[GGA-PBE] zinc-blende CdS, P = 4 GPa: computed lowest direct bandgap = 1.140 eV; vs observed: CdS (β, zincblende, F-43m) at ambient pressure: band gap 2.5 eV
[HSE06@PBE] Cd2STe [P-4m2], biaxially strained by -0.75% in the (001) plane: computed lowest direct bandgap = 1.212 eV
[GW (G₀W₀@PBEsol)] zinc-blende BP [F-43m], biaxially strained by -1.5% in the (111) plane: computed lowest direct bandgap = 4.056 eV; vs observed: BP (F-43m): smallest direct gap 4.25 eV (film, photo- and electroreflectance)
[HSE06@PBE] WSrSe4 [I4_1/a]: computed lowest direct bandgap = 1.480 eV
[GW (G₀W₀@PBE)] B1 NaCl, P = 2 GPa: computed lowest direct bandgap = 8.387 eV; vs observed: NaCl (Fm-3m) at ambient pressure: band gap 9.1 eV
[HSE06@PBE] Cd2SSe [P-4m2], -2.4% biaxial strain in the (001) plane, other dimensions held: computed lowest direct bandgap = 1.719 eV
[GW (G₀W₀@LDA)] BeTe [F-43m], at 4 GPa: computed lowest direct bandgap = 4.605 eV; vs observed: BeTe (F-43m) at ambient pressure: smallest direct gap 4.2 eV
[LDA] zinc-blende ZnS [F-43m], +2.4% biaxial strain in the (001) plane, other dimensions held: computed lowest direct bandgap = 1.790 eV; vs observed: unstrained ZnS (β, F-43m): band gap 3.66 eV
[HSE06@PBE] berndtite (SnS2) [P-3m1], P = 3 GPa: computed lowest direct bandgap = 2.395 eV; vs observed: SnS2 (P-3m1) at ambient pressure: smallest direct gap 2.88 eV (optical measurement)
[HSE06@PBE] RbBiS2 [R-3m]: computed lowest direct bandgap = 2.431 eV
[r²SCAN] K2PdCl4 [P4/mmm]: computed lowest direct bandgap = 1.784 eV; vs observed: optical gap 1.83 eV (single crystal, 8 K, optical absorption)
[HSE06@PBE] LiZnP [F-43m]: computed lowest direct bandgap = 2.632 eV
[GGA-PBEsol] CdMgS2 [P-4m2], under biaxial strain of +3% in the (001) plane, other dimensions fixed: computed lowest direct bandgap = 1.861 eV
[B3LYP] MgO [Fm-3m], at 4.5 GPa: computed lowest direct bandgap = 7.234 eV; vs observed: MgO (Fm-3m) at ambient pressure: band gap 7.8 eV (direct)
[HSE06@PBE] B1 NaI, P = 0.5 GPa: computed lowest direct bandgap = 4.741 eV; vs observed: NaI (Fm-3m) at ambient pressure: band gap 5.9 eV
[r²SCAN] 2H-Si: computed lowest direct bandgap = 1.383 eV; vs observed: Si (Fd-3m): smallest direct gap 3.37 eV (298 K)